Computed values

* MnCoPdNi [Pmm2, No. 25], +3% equibiaxial strain in (001): PBEsol longest Mn bond length in the first coordination shell 2.715 Å, out-of-plane strain ε⊥ for the (001) orientation -1.844 %
* YGaO3 [I4/mcm, No. 140], under 9 GPa: PET-MAD-S 1.6 (machine-learned potential) volume per atom 10.5 A^3/atom
* Rb2PdC2 [P-3m1, No. 164]: GW (G₀W₀@PBE) calculated direct band gap 2.122 eV [experimental value: smallest direct gap = 2.77 eV (powder, diffuse reflectance)]
* Sb2Te2Se, sheet: HSE06 calculated bandgap 1.31 eV